DFT results

Formula; Space group; Case; Functional; Volume [Å³/atom]; lab value
BeGa2Te2; Cm; -; r²SCAN+rVV10; 25.2; -
V7Mn8Si; R3m; -; DFT (r2SCAN); 13.5; -
Hg3Cd4Te6I2; P3m1; -; DFT (r2SCAN); 36.7; -
ZrTa2C2; R3m; -; DFT (r2SCAN); 13.6; -
HfMnP; Pnma; -; revTPSS; 13.9; -
fluorite-type PtGa2; -; -; DFT (r2SCAN); 17.4; volume 17.21 Å³/atom (diffraction)
BeZnGe2As4; I-42m; -; DFT (r2SCAN); 21.1; -
ScZn2Ga; Pnma; -; DFT (r2SCAN); 16.4; -
CrVF8; C2/m; -; r²SCAN+U+rVV10; 11.7; -
Ir2WTe6; P-1; -; r²SCAN+rVV10; 25.7; -
rammelsbergite (nickel diarsenide); Pnnm; -; r²SCAN+rVV10; 16.1; volume 16.29 Å³/atom (diffraction)
CrGe2O6; Fdd2; -; DFT (r2SCAN); 9.3; -
Ni2Pd6Te; Immm; -; DFT (r2SCAN); 14.9; -
Fe2PdSn; P3m1; -; DFT (r2SCAN); 15.8; -
Sc2GaN3; P63mc; -; DFT (r2SCAN); 11.7; -
MnPdGa4; I4/mmm; -; DFT (r2SCAN); 17.0; -
VZnC; I4/mmm; -; DFT (r2SCAN); 12.0; -
BaIrO4; Pm; -; DFT (r2SCAN); 14.6; -
CuMgMnGaO4; I-4; -; HSEsol; 11.9; -
Y5C3As; Pbam; -; DFT (r2SCAN); 19.8; -
Ti4Te5; C2/m; -; r²SCAN+rVV10; 24.6; -
yttrium oxycyanamide (Y2O2(CN2)); P-3m1; -; DFT (r2SCAN); 13.9; -
Ni3Mo2N4; P-31m; -; DFT (r2SCAN); 9.8; -
BaTi2O4; Amm2; -; r²SCAN+U; 12.6; -
copper chromium disulfide (CuCrS2); P63mc; -; hybrid DFT (HSE06); 16.6; CuCrS2 (R3m): volume 16.35 Å³/atom (300 K, diffraction)
NaCrN2; I-42d; no spin; DFT (r2SCAN); 13.1; -
AlTiN; R3m; -; DFT (r2SCAN); 12.4; -
Ta21Os8C18; P-1; no spin; DFT (r2SCAN); 12.2; -
ZnAl2GeSe6; Pna21; -; r²SCAN+rVV10; 24.7; -
LaBiSbO6; P21/c; -; r²SCAN+rVV10; 13.8; -
Ti2GaSi; I41md; -; DFT (r2SCAN); 15.6; -
Nb4VN6; P-31m; -; DFT (r2SCAN); 10.8; -